Calculated properties

Mg2FeH6 (Fm-3m)
functional: PBEsol
bulk modulus K: 85 GPa
experiment: bulk modulus 75.4 GPa (powder, high-pressure synchrotron X-ray diffraction)

AcScSO6 (P312, #149)
functional: SevenNet-0+D3(BJ) (machine-learned potential)
bulk modulus K: 120 GPa

Mn-Pt compound Mn2Pt3 (I4/mmm, #139)
functional: PET-OMat-S (machine-learned potential)
remark: not the ground state
bulk modulus K: 160 GPa

AuCuGa2O4 (gold copper gallium oxide) (P-6m2, #187)
functional: PBEsol
bulk modulus K: 172 GPa

La6IrO12 (lanthanum iridium oxide) (R-3, #148)
functional: PBEsol
bulk modulus K: 132 GPa

Ba3Sr3AsP2Br3 (Cm, #8)
functional: PBEsol
bulk modulus K: 31 GPa

CoPtCu (Imm2)
functional: EAM (force field)
bulk modulus K: 186 GPa

AuCuAl2Te4 (gold copper aluminum telluride) (I-42m, #121)
functional: PET-OMAD-S+D3(BJ) (machine-learned potential)
bulk modulus K: 62 GPa

Pb2CdSSe2 (P-3m1, #164)
functional: PET-OMat-S (machine-learned potential)
bulk modulus K: 52 GPa

SrMgZn2 (Amm2)
functional: MACE-MPA-0 (machine-learned potential)
bulk modulus K: 29 GPa

Sn3Ge2 (tin germanide) (R3m, #160)
functional: PET-OMAD-S (machine-learned potential)
bulk modulus K: 46 GPa

Sr2YScAg4Zn2 (C222)
functional: HSE06
bulk modulus K: 46 GPa

Au2Ge2BiSb (Pm)
functional: PBEsol
bulk modulus K: 73 GPa

Sc4Al3N7 (scandium aluminum nitride) (R-3m, #166)
functional: PET-OMat-S (machine-learned potential)
bulk modulus K: 217 GPa

Y-Ag-Zn-Al compound YAgZnAl2 (I4mm, #107)
functional: PBEsol
bulk modulus K: 91 GPa

HgZnS2 (mercury zinc sulfide) (P3m1, #156)
functional: Stillinger-Weber (force field)
bulk modulus K: 87 GPa

HfTaGe4 (hafnium tantalum germanide) (C2/m, #12)
functional: PET-OMat-S (machine-learned potential)
bulk modulus K: 114 GPa

Ta-Al-W-Ti compound Ta2AlW6Ti3 (Imm2, #44)
functional: MACE-MPA-0 (machine-learned potential)
bulk modulus K: 208 GPa

Ir-Rh-Cu-Ga compound IrRhCuGa (F-43m, #216)
functional: PBEsol
bulk modulus K: 240 GPa

Ge5S2Te3 (Cm, #8)
functional: LDA
bulk modulus K: 48 GPa

MgBiSe2Br (C2/m, #12)
functional: PET-OMat-S (machine-learned potential)
bulk modulus K: 25 GPa

CoGaGe (cobalt gallium germanide) (F-43m, #216)
functional: HSE06
bulk modulus K: 143 GPa

PbHg2MgTe3S (P1, #1)
functional: PET-MAD-S 1.6 (machine-learned potential)
bulk modulus K: 23 GPa

HfTaNbSi6 (P2)
functional: PBEsol
bulk modulus K: 177 GPa

As2S2Se (R-3m)
functional: LDA
bulk modulus K: 48 GPa

ZnSbO2F (P21/m)
functional: rVV10
bulk modulus K: 61 GPa

Ag-Cu compound Ag5Cu4 (I4/mmm, #139)
functional: PBEsol
bulk modulus K: 136 GPa

RbCoF6 (rubidium cobalt fluoride) (R-3m, #166)
functional: PBEsol
bulk modulus K: 16 GPa

Ga7P5As2 (R3m, #160)
functional: PET-OMat-S (machine-learned potential)
bulk modulus K: 71 GPa

YCoP2 (yttrium cobalt phosphide) (I-4m2, #119)
functional: HSE06
bulk modulus K: 139 GPa

In2Al3P4Sb (Cm)
functional: PBEsol
bulk modulus K: 71 GPa

LuAgOS (Cmme, #67)
functional: PBEsol
bulk modulus K: 93 GPa